Calculated properties

Experimentally, CeCu2Si2 (I4/mmm) has an ordered moment of 0.1 μB (ThCr2Si2 type, for Ce, incommensurate spin-density-wave order, neutron diffraction). CeCu2Si2 (I4/mmm) was studied in rVV10, where its spin moment of Ce equals 0.00 μB.
CeTe3 (Cmcm) was studied in BEEF-vdW, where its spin moment of Ce equals 0.92 μB.
Within LAK, CePt2 (Fd-3m) is found to have a spin moment of Ce of 1.09 μB.
In the lab, Al2Ce (Fd-3m) shows an ordered moment of 0.53 μB (for Ce). Within vdW-DF3-opt2, C15 Al2Ce is found to have a spin moment of Ce of 0.76 μB.
CeRu4P12 (Im-3) was studied in LAK, where its spin moment of Ce equals 0.00 μB.
Within PBE0, CeNaP2Se6 (P21/c) is found to have a spin moment of Ce of 1.00 μB.
Within r2SCANh, CeN (Fm-3m) is found to have a spin moment of Ce of 0.84 μB.
Within AM05, PtCe (Cmcm) is found to have a spin moment of Ce of 0.36 μB.
Experiment gives CeS (Fm-3m) an ordered moment of 0.57 μB (cubic, for Ce, 4.2 K). Within r2SCAN+D4, CeS (Fm-3m) is found to have a spin moment of Ce of 1.02 μB.
RhCeAs (Pnma) was studied in PBE0, where its spin moment of Ce equals 0.99 μB.
Within optB86b-vdW, MoCeO4Cl (Pc) is found to have a spin moment of Ce of 0.68 μB and a spin moment of Mo of 0.06 μB.
Experimentally, In3Ce (Pm-3m) has an ordered moment of 0.65 μB (AuCu3 type, for Ce). In3Ce (Pm-3m) was studied in r²SCAN, where its spin moment of Ce equals 0.98 μB.
Within rev-vdW-DF2, AlCe3 (P63/mmc) is found to have a spin moment of Ce of 0.50 μB.
skutterudite Os4CeP12 was studied in GGA-PBE, where its spin moment of Ce equals 0.00 μB.
Within rVV10, Ga3Ce3Ge2O10S3 (P-62c) is found to have a spin moment of Ce of 0.91 μB.
As measured, CeRhIn5 (P4/mmm) has an ordered moment of 0.75 μB (for Ce). CeRhIn5 (P4/mmm) was studied in DFT-LDA, where its spin moment of Ce equals 0.52 μB.
Within B3LYP, CdCeCsSe3 (Cmcm) is found to have a spin moment of Ce of 1.00 μB.
Within r2SCAN+D4, Tl2CeP2S7 (P21/c) is found to have a spin moment of Ce of 0.99 μB.
Within r2SCAN+rVV10, Ce2O3 (P-3m1) is found to have a spin moment of Ce of 0.89 μB.